Calculated properties

CaLu2Se4 (space group I41/amd) by r2SCAN meta-GGA → electronic part of the relative permittivity at the r²SCAN level 6.20
BeCdSi2As4 (space group I-4, tetragonal) by r2SCAN meta-GGA → high-frequency relative permittivity 10.67
plutonium hexaboride (space group Pm-3m, cubic) by r2SCAN meta-GGA → maximum local moment m_max 5.10 Bohr magnetons, magnetic polarization J 0.00 T, abs(P(EF)) 0.0 %, energy of the lowest non-ferromagnetic order relative to the ferromagnetic state -92 meV per magnetic atom
sodium hexafluorostannate (space group I4/m, tetragonal) by r2SCAN meta-GGA → high-frequency relative permittivity 1.71
Tl2Hg3S4 (space group C2/c) by DD-RSH-CAM with spin-orbit coupling → computed DD-RSH-CAM Eg(min. direct) − Eg(fundamental) 0.02 eV
Si3P2 (space group Imma, orthorhombic), start: r²SCAN by GW (G0W0 from r2SCAN) → computed band-gap energy 1.7 eV
SrPt2Ga2 (space group P4/nmm, tetragonal) by r2SCAN meta-GGA → average volume per atom 20 Å^3/atom
CaSnSiO5 (space group C2/c, monoclinic) by r2SCAN+rVV10 → volumetric mass density 4.57 g/cm³, ΔE vs. competing phases -7 meV/atom, cohesive energy of the solid 5.91 eV/atom [measured: density 4.3 g/cm³ (malayaite)]
strontium indate (space group Fd-3m, cubic) by HSE06 hybrid DFT → static dielectric constant 10 [measured: SrIn2O4 (Pnma): static permittivity 12.3 (polycrystal, 96.5% dense, microwave dielectric measurement)]
RbCaIrH6 (space group P63mc, hexagonal) by r2SCAN, of the electrons alone, at long wavelengths → refr. index 1.817, birefringence δ 0.141
YMg5Pt (space group P4/mmm) by DFT (PBEsol) → formation energy per atom -0.3 eV/atom
SbBr3 (space group P31c) by HSE06 hybrid DFT → computed band-gap energy 3.2 eV